DFT results

formula; symmetry; case; experiment; theory; atomic volume [Å^3/atom]
hafnium titanium nitride (HfTi4N5); Immm; external pressure of 4 GPa; -; GGA-PBE; 10
Mg2Cd3O5; I-4m2; -; -; PBE+D3(BJ); 15
fcc Ni; -; AFM stacking of FM (111) layers; Ni (Fm-3m): volume 10.94 Å³/atom (diffraction); GGA-PBEsol; 10
W-Mo compound W7Mo; C2/m; +2.4% (001) biaxial strain; -; GGA-PBEsol; 16
Ba2SnTaO6; P4/mmm; -; -; MACE-MPA-0 (machine-learned potential); 15
GeSb2SeTe3; R3m; -; -; PET-MAD-S 1.6 (machine-learned potential); 28
orthorhombic CoP; -; -; volume 11.66 Å³/atom (diffraction); GGA-PBEsol; 11
hafnium niobium oxide (HfNbO4); R-3m; under uniaxial strain of +1.2% in the [0001] direction; -; r²SCAN; 10